Computed values

## silver indium selenide (AgInSe2) (space group No. 129)
DFT-PBEsol results
average volume per atom: 21.9 A^3/atom
experiment: AgInSe2 (I-42d): volume = 27.00 Å³/atom (diffraction)

## ordered Cd0.5Zn0.5Cl2 (space group No. 12)
MACE-MPA-0+D3(BJ) (machine-learned potential) results
average volume per atom: 23.1 A^3/atom

## NbTaLi2O6 (space group No. 146)
DFT-r2SCAN results
average volume per atom: 10.5 A^3/atom

## GaTlZnO4 (space group No. 160)
DFT-PBE results
average volume per atom: 12.8 A^3/atom

## BaAg2TiS4 (space group I222)
PET-OMat-S (machine-learned potential) results
average volume per atom: 24.7 A^3/atom

## Sn4ZnMgCd2O12 (space group No. 146)
MACE-MPA-0 (machine-learned potential) results
average volume per atom: 12.6 A^3/atom

## B20 nickel monosilicide (space group No. 198)
SevenNet-0 (machine-learned potential) results
average volume per atom: 11.5 A^3/atom
experiment: NiSi (Pnma): volume = 12.09 Å³/atom (diffraction)

## AgPt (space group No. 187)
DFT-PBE results
average volume per atom: 16.5 A^3/atom

## Bi2Ca (space group No. 63)
DFT-r2SCAN results
average volume per atom: 31.3 A^3/atom
experiment: volume = 30.82 Å³/atom (diffraction)

## B2NAs (space group No. 156)
PET-OMat-S (machine-learned potential) results
average volume per atom: 9.9 A^3/atom

## tungsten dioxide (WO2) (space group No. 160)
PBE+D3(BJ) results
average volume per atom: 11.6 A^3/atom
experiment: WO2 (P21/c): volume = 11.09 Å³/atom (diffraction)

## BiSbSeTe2 (space group No. 11)
r²SCAN+D3(BJ) results
average volume per atom: 32.0 A^3/atom

## ordered Zr0.5Ti0.5O2 (space group No. 119)
DFT-PBEsol results
average volume per atom: 12.8 A^3/atom

## NbSSe (space group No. 164)
PBE+D3(BJ) results
average volume per atom: 19.9 A^3/atom

## ordered PdTe0.5Se1.5 (space group No. 4)
rev-vdW-DF2 results
average volume per atom: 21.3 A^3/atom

## CdI2-type hafnium diselenide
optB88-vdW results
average volume per atom: 25.6 A^3/atom